DFT results

When Mg2ZnO3 [P3m1] (P3m1 order with 17% unlike pairs) is calculated with DFT-r2SCAN, the lattice parameter a is 3.266 angstrom, the c-axis lattice parameter is 15.33 angstrom, the calculated density is 3.799 g/cm³ and the mean nearest-neighbour distance is 1.970 angstrom. When the silver copper chloride AgCuCl2 [R-3m] is calculated with DFT-PBEsol, the lattice parameter a is 3.581 angstrom, the c-axis lattice parameter is 19.17 angstrom, the calculated density is 5.670 g/cm³, the mean nearest-neighbour distance is 2.555 angstrom, the shortest center-to-vertex distance in the Cu coordination polyhedron is 2.492 angstrom and the first-shell Cu bond distance (max.) is 2.492 angstrom. We ran DFT-PBEsol on intermetallic CaIn2 [P63/mmc] and found that its lattice parameter a is 4.872 angstrom, its c-axis lattice parameter is 7.632 angstrom, its calculated density is 5.710 g/cm³ and its mean nearest-neighbour distance is 3.006 angstrom. Experimentally, it has a = 4.895, c = 7.75 Å (CaIn2 type). When intermetallic RhCu3Al8 [C2] (biaxial ε∥ = -2.4%, (001) plane) is calculated with DFT (LDA), the lattice parameter a is 7.416 angstrom, the cell length b is 5.829 angstrom, the c-axis lattice parameter is 8.031 angstrom, the calculated density is 4.986 g/cm³, the mean nearest-neighbour distance is 2.438 angstrom and the shortest center-to-vertex distance in the Al coordination polyhedron is 2.458 angstrom. We ran DFT-PBE on a 2D slab of GeSb2Te4 and found that its lattice parameter a is 4.257 angstrom, its mean nearest-neighbour distance is 2.983 angstrom and its vertical height h between the lowest and highest atoms is 11.13 angstrom. We ran DFT-PBEsol on Li7TaO6 [R3] (-0.75% uniaxial strain along [1-100]) and found that its lattice parameter a is 5.504 angstrom, its c-axis lattice parameter is 14.58 angstrom, its calculated density is 4.218 g/cm³, its mean nearest-neighbour distance is 1.914 angstrom, its shortest center-to-vertex distance in the Ta coordination polyhedron is 1.985 angstrom and its first-shell Ta bond distance (max.) is 2.030 angstrom. When the titanium tantalum silicide TiTaSi2 [Pmm2] is calculated with DFT-PBEsol, the lattice parameter a is 3.519 angstrom, the cell length b is 3.770 angstrom, the c-axis lattice parameter is 4.475 angstrom, the calculated density is 7.972 g/cm³ and the mean nearest-neighbour distance is 2.584 angstrom. We ran DFT-PBE on the cobalt palladium arsenide Co2Pd3As [C2/m] and found that its lattice parameter a is 5.305 angstrom, its cell length b is 7.553 angstrom, its c-axis lattice parameter is 8.498 angstrom and its β (conventional cell) is 98.50 degrees. When B2 VRu is calculated with DFT (LDA), the lattice parameter a is 2.951 angstrom, the calculated density is 9.823 g/cm³, the mean nearest-neighbour distance is 2.556 angstrom, the shortest center-to-vertex distance in the Ru coordination polyhedron is 2.556 angstrom and the first-shell Ru bond distance (max.) is 2.556 angstrom. As measured, VRu (Pm-3m) has a = 3 Å (diffraction). When MnRuCo2Pt2Ni2 [P4/mmm] (biaxial ε∥ = -2.4%, (001) plane) is calculated with DFT-PBE, the lattice parameter a is 3.689 angstrom, the c-axis lattice parameter is 14.85 angstrom, the calculated density is 12.85 g/cm³, the mean nearest-neighbour distance is 2.532 angstrom, the shortest center-to-vertex distance in the Ru coordination polyhedron is 2.467 angstrom and the first-shell Ru bond distance (max.) is 2.761 angstrom. We ran DFT-r2SCAN on Cd2AsI [P-6m2] and found that its lattice parameter a is 4.166 angstrom, its c-axis lattice parameter is 7.304 angstrom, its calculated density is 6.454 g/cm³ and its mean nearest-neighbour distance is 2.921 angstrom. We ran DFT-PBE on Ruddlesden-Popper Sr2HfO4 (under 4 GPa pressure) and found that its lattice parameter a is 4.085 angstrom, its c-axis lattice parameter is 12.68 angstrom, its calculated density is 6.559 g/cm³ and its mean nearest-neighbour distance is 2.152 angstrom. When β′-TaRu (biaxial ε∥ = +1%, (110) plane) is calculated with DFT-PBEsol, the lattice parameter a is 3.017 angstrom, the c-axis lattice parameter is 3.424 angstrom, the calculated density is 15.03 g/cm³, the mean nearest-neighbour distance is 2.717 angstrom, the shortest center-to-vertex distance in the Ru coordination polyhedron is 2.717 angstrom and the first-shell Ru bond distance (max.) is 3.424 angstrom. Experimentally, unstrained TaRu (L1_0, P4/mmm) has a density of 14.83 g/cm³. Experimentally, unstrained TaRu (P4/mmm) has a = 3.053, c = 3.389 Å (diffraction). We ran DFT-PBEsol on Ag2S [Cmcm] (-2.4% biaxial strain in the (100) plane) and found that its lattice parameter a is 4.738 angstrom, its cell length b is 6.772 angstrom, its c-axis lattice parameter is 7.025 angstrom, its calculated density is 7.303 g/cm³, its mean nearest-neighbour distance is 2.427 angstrom and its shortest center-to-vertex distance in the Ag coordination polyhedron is 2.396 angstrom. Experiment gives unstrained Ag2S (argentite/acanthite) a density of 7.3 g/cm³. We ran DFT-PBEsol on Sc2In2AlN5 [R3m] (+0.8% biaxial strain in the (0001) plane) and found that its lattice parameter a is 3.188 angstrom, its c-axis lattice parameter is 38.53 angstrom, its calculated density is 6.118 g/cm³, its mean nearest-neighbour distance is 2.223 angstrom, its shortest center-to-vertex distance in the Sc coordination polyhedron is 2.225 angstrom and its first-shell Sc bond distance (max.) is 2.252 angstrom. We ran DFT-r2SCAN on the potassium silver fluoride K2AgF4 [I4/mmm] (biaxial ε∥ = -1.5%, (110) plane) and found that its lattice parameter a is 4.273 angstrom, its c-axis lattice parameter is 13.25 angstrom, its calculated density is 3.600 g/cm³, its mean nearest-neighbour distance is 2.267 angstrom, its shortest center-to-vertex distance in the F coordination polyhedron is 2.137 angstrom and its first-shell F bond distance (max.) is 2.209 angstrom. When TaSi2C3 [P3m1] (biaxial ε∥ = -0.8%, (0001) plane) is calculated with DFT-r2SCAN, the lattice parameter a is 3.147 angstrom, the c-axis lattice parameter is 16.06 angstrom, the calculated density is 6.588 g/cm³, the mean nearest-neighbour distance is 1.933 angstrom, the shortest center-to-vertex distance in the Ta coordination polyhedron is 2.027 angstrom and the first-shell Ta bond distance (max.) is 2.157 angstrom. We ran PBE+U on the strontium manganese tin oxide SrMn3Sn4O12 [Im-3] and found that its lattice parameter a is 7.943 angstrom. When the lithium manganese oxide Li4Mn3O6 [P1] is calculated with PBE+U, the lattice parameter a is 6.692 angstrom, the cell length b is 6.710 angstrom and the c-axis lattice parameter is 7.610 angstrom. We ran DFT-r2SCAN on fresnoite (Ba2TiSi2O8) (biaxial ε∥ = +1.5%, (001) plane) and found that its lattice parameter a is 8.680 angstrom, its c-axis lattice parameter is 5.135 angstrom, its calculated density is 4.349 g/cm³, its mean nearest-neighbour distance is 1.796 angstrom, its shortest center-to-vertex distance in the Ti coordination polyhedron is 1.693 angstrom and its first-shell Ti bond distance (max.) is 1.693 angstrom. In the lab, unstrained Ba2TiSi2O8 (fresnoite, P4bm) shows a = 8.542, c = 5.22 Å (ceramic, 298 K, Rietveld powder XRD) and a density of 4.45 g/cm³ (single crystal, calculated from X-ray cell, X-ray density). We ran PBE+U on the palladium manganese oxide PdMn3O7 [P21/m] and found that its lattice parameter a is 6.250 angstrom, its cell length b is 3.698 angstrom, its c-axis lattice parameter is 10.61 angstrom and its β (conventional cell) is 95.10 degrees. When ordered Si0.875Ge0.125 [P-43m] is calculated with DFT-r2SCAN, the lattice parameter a is 5.465 angstrom, the calculated density is 2.739 g/cm³ and the mean nearest-neighbour distance is 2.362 angstrom. We ran r²SCAN+D3(BJ) on AlBNAs [P-6m2] (under 0.5 GPa pressure) and found that its lattice parameter a is 3.230 angstrom, its c-axis lattice parameter is 7.455 angstrom, its calculated density is 3.124 g/cm³, its mean nearest-neighbour distance is 1.865 angstrom and its mean bond length between the Al site and its 3 nearest neighbours is 1.865 angstrom. When the niobium tungsten molybdenum sulfide NbW2MoS8 [Pmm2] is calculated with PBE+D3(BJ), the lattice parameter a is 3.193 angstrom, the cell length b is 11.97 angstrom, the c-axis lattice parameter is 5.537 angstrom, the calculated density is 6.378 g/cm³, the mean nearest-neighbour distance is 2.411 angstrom and the shortest center-to-vertex distance in the Mo coordination polyhedron is 2.410 angstrom. We ran DFT-PBEsol on YBCO (YBa2Cu3O7) and found that its lattice parameter a is 3.805 angstrom, its cell length b is 3.871 angstrom, its c-axis lattice parameter is 11.54 angstrom, its calculated density is 6.507 g/cm³, its mean nearest-neighbour distance is 2.074 angstrom and its shortest center-to-vertex distance in the Ba coordination polyhedron is 2.725 angstrom. When it is measured, a = 3.82, b = 3.88, c = 11.662 Å (diffraction, on the paper's own axes) and the density is 6.383 g/cm³ (X-ray density from unit cell dimensions). We ran DFT-PBEsol on the indium gallium aluminum antimonide InGaAlSb3 [P3m1] and found that its lattice parameter a is 4.426 angstrom, its c-axis lattice parameter is 10.87 angstrom, its calculated density is 5.194 g/cm³, its mean nearest-neighbour distance is 2.681 angstrom, its shortest center-to-vertex distance in the Sb coordination polyhedron is 2.657 angstrom and its first-shell Sb bond distance (max.) is 2.810 angstrom. We ran DFT-PBE on intermetallic YVCoAu [Amm2] (under 2.5 GPa pressure) and found that its lattice parameter a is 4.397 angstrom, its cell length b is 3.219 angstrom, its c-axis lattice parameter is 10.54 angstrom, its calculated density is 8.809 g/cm³, its mean nearest-neighbour distance is 2.481 angstrom and its shortest center-to-vertex distance in the V coordination polyhedron is 2.259 angstrom. When intermetallic KNi2In9 [P6/mmm] (biaxial ε∥ = +2%, (11-20) plane) is calculated with DFT-PBEsol, the lattice parameter a is 8.795 angstrom, the c-axis lattice parameter is 4.391 angstrom, the calculated density is 6.839 g/cm³, the mean nearest-neighbour distance is 2.808 angstrom, the shortest center-to-vertex distance in the K coordination polyhedron is 3.816 angstrom and the first-shell K bond distance (max.) is 4.398 angstrom. When unstrained KNi2In9 (P6/mmm) is measured, a = 8.791, c = 4.238 Å (293 K, diffraction). We ran DFT-r2SCAN on intermetallic Ag3Cu3Sn2 [P-6m2] (-1.2% strain applied along the [1-100] axis) and found that its lattice parameter a is 5.795 angstrom, its c-axis lattice parameter is 4.512 angstrom, its calculated density is 9.437 g/cm³, its mean nearest-neighbour distance is 2.792 angstrom, its shortest center-to-vertex distance in the Sn coordination polyhedron is 2.833 angstrom and its first-shell Sn bond distance (max.) is 2.933 angstrom. When intermetallic TiW2Ta2 [Cm] (-3.6% strain applied along the [001] axis) is calculated with DFT-PBE, the lattice parameter a is 13.50 angstrom, the cell length b is 4.624 angstrom, the c-axis lattice parameter is 2.712 angstrom, the calculated density is 15.37 g/cm³, the mean nearest-neighbour distance is 2.712 angstrom and the shortest center-to-vertex distance in the W coordination polyhedron is 2.712 angstrom. We ran rev-vdW-DF2 on MoZrSe4 [P-6m2] (-2% biaxial strain in the (0001) plane) and found that its lattice parameter a is 3.420 angstrom, its c-axis lattice parameter is 13.05 angstrom, its calculated density is 6.320 g/cm³, its mean nearest-neighbour distance is 2.609 angstrom, its shortest center-to-vertex distance in the Se coordination polyhedron is 2.565 angstrom and its first-shell Se bond distance (max.) is 2.653 angstrom. We ran DFT-PBEsol on Ba3SrSn4O12 [Pmm2] (+1.2% uniaxial strain along [100]) and found that its lattice parameter a is 5.873 angstrom, its cell length b is 8.167 angstrom, its c-axis lattice parameter is 5.811 angstrom, its calculated density is 6.950 g/cm³, its mean nearest-neighbour distance is 2.186 angstrom and its shortest center-to-vertex distance in the Sr coordination polyhedron is 2.600 angstrom.